Compound, Symmetry, System, Functional, Remark, Result, measured
Ta3NbO10, Pm, -, DFT-PBEsol, -, hole effective mass (harmonic mean over directions) 1.899 m_0, -
monoclinic In4Al2N4AsP, No. 8, -, WC, -, calculated bandgap energy 0.0 eV, -
hexagonal CaMnS3 (calcium manganese sulfide), No. 186, lattice parameters set to SrMnS3 values, DFT-PBE, -, mean NN distance 2.433 angstrom; mean Ca-site bond distance (CN = 12) 3.358 angstrom, -
TiFeTe4, P2/m, "-3% biaxial strain in the (100) plane, other dimensions held", rVV10, -, average DOS within approximately ±0.4 eV of the Fermi level 0.737 states/eV per atom; largest on-site spin moment 1.382 μB; mean in-plane normal stress in the tension-positive convention -3.295 GPa, -
calcite-type InBO3, -, -, DFT (r2SCAN), -, unit cell dimension a 4.850 angstrom; c-axis lattice parameter 15.51 angstrom; D_calc 5.473 g/cm3; mean NN distance 1.538 angstrom; min. O–1NN distance 1.379 angstrom; largest O–ligand distance in the first coordination shell 1.379 angstrom, "a = 4.823, c = 15.456 Å (calcite type)"
tetragonal RuCoAl2 intermetallic, No. 123, -, DFT-PBEsol, -, unit cell dimension a 2.919 angstrom; c-axis lattice parameter 5.806 angstrom; D_calc 7.184 g/cm3; mean NN distance 2.510 angstrom, -
rhombohedral ordered Al0.4Ga0.6As, No. 160, -, MACE-MPA-0 (machine-learned potential), -, ΔH_f -0.4 eV per atom, -
tetragonal CsAgO (cesium silver oxide), No. 139, initial space group I-4m2, DFT-PBEsol, -, calculated bandgap energy 1.4 eV, -
orthorhombic BiSbTe3, No. 26, -, SCAN, -, hole effective mass (harmonic mean over directions) 0.212 m_0, "BiSbTe3 (R-3m): hole mass 0.14 m_e (single crystal, cyclotron mass, field normal to sample surface, p-type metallic sample, Shubnikov-de Haas oscillations)"
ZnO, F-43m, -, DFT-PBEsol, -, "Poisson's ratio from the Hill-averaged bulk and shear moduli 0.375; v_L (polycrystal) 5.889 km s⁻¹; speed of sound (shear waves, polycrystal) 2.633 km s⁻¹; Debye temperature from elastic constants 388.0 K", "ZnO (P63mc): longitudinal speed of sound 6.33 km/s, transverse speed of sound 2.73 km/s (303 K), Debye temperature 414 K (calorimetric, T→0 limit from published cryogenic heat capacities); ZnO (wurtzite, P63mc): Poisson's ratio 0.356 (Voigt average from measured single-crystal stiffnesses)"
Sc5InN6, P2/m, +2% uniaxial strain along [010], DFT (r2SCAN), -, atomic volume 12 Å3/atom, -
orthorhombic PbSnPF, No. 38, 4 GPa, DFT (LDA), -, average DOS within approximately ±0.2 eV of the Fermi level 0.258 states/eV per atom; average v_F 5.875 10⁵ m/s, -
CuNiAl3, P3m1, -, SevenNet-0 (machine-learned potential), -, arithmetic mean of the Voigt and Reuss shear moduli 34.41 GPa; Young's modulus (Voigt–Reuss–Hill average) 94.66 GPa; elastic constant C11 171.4 GPa; elastic constant C12 108.3 GPa; elastic constant C13 91.96 GPa; elastic constant C33 215.6 GPa, -
Fe2PdNi, P4/mmm, -, DFT-PBEsol, -, atomic volume 12 Å3/atom, -
C15 CaPd2, No. 227, 3 GPa, SevenNet-l3i5 (machine-learned potential), -, atomic volume 19 Å3/atom, -
Ni2CuAl, P3m1, -, PET-OMat-S (machine-learned potential), without LO-TO splitting, highest optical phonon frequency at Γ 322 cm^-1, -